Calculated properties

PBEsol run on Ta3CrAl2C2 in P3m1, neutral Cr vacancy, 32-atom cell finished: D(E) averaged from about 0.4 eV below to about 0.4 eV above EF = 0.385 states/eV per atom
PBE0 run on lutetium vanadium oxide LuVO4 in C2/c, #15, substitutional iron on the vanadium site, 1 of 4 replaced finished: calculated width of the largest electronic gap close to EF = 2.908 eV, calculated energy gap between occupied and unoccupied states = 2.908 eV, total spin moment per cell = 3 Bohr magnetons, largest on-site spin moment = 2.452 Bohr magnetons [experiment: undoped LuVO4 (I41/amd): band gap = 3.87 eV (luminescence excitation spectra)]
PBEsol run on La-Y-In compound LaY2In3 in P4/mmm, #123, (110) facet, 10.6-Å-thick slab finished: work function Φ = 3.31 eV
rVV10 run on MnRuSe2 in P-4m2 finished: heat of formation = -0.20 eV atom⁻¹
DD-RSH-CAM run on chalcopyrite GaAgSe2, substitutional niobium on the gallium site, 1 of 8 replaced finished: calculated energy gap between occupied and unoccupied states = 0.978 eV, total spin moment per cell = 2 Bohr magnetons, largest on-site spin moment = 1.365 Bohr magnetons
r2SCAN run on Ti-V-Co compound Ti3VCo4 in P4/mmm, #123 finished: D(E) averaged from about 0.4 eV below to about 0.4 eV above EF = 0.634 states/eV per atom, spin polarization near the Fermi level = 66.80 %, largest on-site spin moment = 1.381 Bohr magnetons
HSE06 run on indium aluminum gallium phosphide In6Al3GaP10 in C2, #5 finished: calculated E_gap = 2.05 eV
WC run on hafnium molybdenum nitride HfMo2N3 in P6322, #182, (10-10) facet, 13.0-Å-thick slab (remark: doubtful: it includes the strain energy of another functional's geometry) finished: surface energy γ = 2.69 J m⁻²
EAM (force field) run on W-Mo compound W2Mo5 in I4/mmm, #139 finished: incompressibility = 286 GPa
r2SCAN run on La5AuSn2 in Pbam finished: D(E) averaged from about 0.4 eV below to about 0.4 eV above EF = 0.888 states/eV per atom
B3LYP run on tantalum vanadium oxide TaVO5 in Pnma, #62 finished: calculated width of the largest electronic gap close to EF = 3.876 eV, calculated energy gap between occupied and unoccupied states = 3.876 eV
r2SCAN run on Zn6Cd2SeSTe6 in Cm, #8 finished: harmonic mean of the directional hole effective masses = 0.246 m_e, energy relative to the composition-weighted average of CdZn3SeTe3 and CdZn3STe3 in their R3m forms = -0.210 meV per atom
PET-OMat-S (machine-learned potential) run on Co-Pt-Ni-Al compound CoPtNi3Al3 in P4mm, #99 finished: incompressibility = 177 GPa
r2SCAN run on Hf-Zr-Ag-Au compound Hf4Zr8AgAu3 in I4/mmm, #139 finished: mean atomic volume = 21.3 Å^3/atom
HSE12 run on V-Rh compound V7Rh in Im-3m, #229 finished: D(E) averaged from about 0.4 eV below to about 0.4 eV above EF = 0.844 states/eV per atom
PBEsol run on LaY3Po4 in Pm-3m, Sb substituting for Po (next to 2 La and 4 Y), 1 in 16 finished: D(E) averaged from about 0.4 eV below to about 0.4 eV above EF = 0.694 states/eV per atom
EAM (force field) run on Fe-Co-Ni compound FeCo3Ni12 in Amm2, #38 finished: mean atomic volume = 11.0 Å^3/atom
MS-PBEl run on Mg-Pd-Ga compound Mg2Pd2Ga3 in C2/m, #12, (001) facet, 18.6-Å-thick slab finished: work function Φ = 4.06 eV
rVV10 run on zincblende GaP in F-43m, #216, substitutional palladium on the gallium site, 1 of 27 replaced (remark: doubtful) finished: total spin moment per cell = 0.244 Bohr magnetons, largest on-site spin moment = 0.061 Bohr magnetons
optB88-vdW run on ZrSnPt3Se10 in P3m1, neutral Pt vacancy (site 2 of 3), 45-atom cell, from the pure elements (remark: doubtful: it includes the strain energy of another functional's geometry) finished: formation energy E_f = 3.09 eV
HSE06 run on indium gallium aluminum antimonide InGaAlSb3 in Amm2, #38 finished: D(E) averaged from about 0.4 eV below to about 0.4 eV above EF = 0.279 states/eV per atom
HISS run on BaCaCdAs2 in Cmc21, (100) surface, 6.6 Å film finished: calculated min. direct gap = 1.111 eV
MACE-MPA-0 (machine-learned potential) run on Mg-Pt-Ga compound Mg4Pt2Ga3 in C2/m, #12 (remark: without LO-TO splitting) finished: ω_max(Γ) = 289 cm-1
BEEF-vdW run on Ta4N5 in I4/m, Sb substituting for Ta, 1 in 16 finished: D(E) averaged from about 0.4 eV below to about 0.4 eV above EF = 0.205 states/eV per atom